Formula, Space group, System, Functional, Remark, Result, experimental value
C₃HfZr₂ (101̄0), P3̄m1, film 11.4 angstroms in thickness, HSE, -, electronic density of states near the Fermi level (within about 0.2 eV) 0.316 states/eV per atom, -
Pt₃Se₁₀Zr₂, C2/m, "two-dimensional structure, 1-layer slab", LDA, doubtful: it includes the strain energy of another functional's geometry, formation energy -0.66 eV/atom, -
Br₄Cs₃Rb, I4/mmm, "substitutional Na on the Rb site (Na_Rb), 1 in every 5 substituted", LDA, -, theoretical largest eigenvalue gap in the neighborhood of the Fermi level 3.792 eV; theoretical energy of the lowest unoccupied state relative to the highest occupied state 3.792 eV, -
Cd₃S₄Se₂Zn₃, P4̄m2, "neutral Se vacancy defect (Vac_Se), 24-atom supercell, referenced to the pure elements", HSE, doubtful: it includes the strain energy of another functional's geometry, E_f 2.96 eV, -
Ta2WMn, P4/mmm, "(110) surface, 11.0 Å film", GGA-PBEsol, -, surface energy per unit area 3.15 J/m2, -
F₅MgMo, C2/c, -, GW (G0W0 from r²SCAN), not the ground state, theoretical largest eigenvalue gap in the neighborhood of the Fermi level 5.256 eV; theoretical energy of the lowest unoccupied state relative to the highest occupied state 5.256 eV, -
AsCeORu (101), P4/nmm, film 3.6 angstroms in thickness, GGA-PBEsol, -, work function φ 4.11 eV, -
gallium(II) sulfide, R3̄m, -, HSE06+D3, -, theoretical largest eigenvalue gap in the neighborhood of the Fermi level 2.579 eV; theoretical energy of the lowest unoccupied state relative to the highest occupied state 2.579 eV, "GaS (3-layer polytype, R-3m): band gap = 2.55 eV (film, room-temperature photoluminescence)"
Sc2PdAg, P4/mmm, "(110) surface, 14.1 Å film", vdW-DF3-opt2, -, theoretical energy gap 0.00 eV, -
Mn₃Ni₂Re₃Si₈Y₄, I4̄2m, -, PBEsol+DMFT, -, maximum dynamically screened moment of a d shell in the paramagnetic state 2.616 μB; max. instantaneous d moment 2.992 μB, -
Ba₃O₉SrTa₂, P3̄m1, -, vdW-DF-C09, doubtful: the result may have an error that comes from the set-up or the analysis, electron band mass 0.66 m₀, -
Al₆CoLa, P4/mmm, -, r²SCAN, -, electronic density of states near the Fermi level (within about 0.4 eV) 0.380 states/eV per atom, -
C₆TaV₅ (010), C2/m, film 8.9 angstroms in thickness, r²SCAN+D3(BJ), -, surface energy per unit area 3.66 J/m2, -
MnIn2S2Se2, C2, "neutral Mn-on-In antisite (site 1 of 2), 35-atom cell", r²SCAN, -, mean outward displacement of first-shell atoms from the defect site -0.098 Å; largest displacement magnitude among host-lattice atoms 0.121 Å, -
BaO₃Sc, Pm3̄m, -, r²SCAN, -, lattice parameter along the a axis 4.175 Å, -
AuBaO₂ (112̄0), R3̄m, film 4.2 angstroms in thickness, GGA-PBEsol, -, electronic density of states near the Fermi level (within about 0.2 eV) 1.640 states/eV per atom, -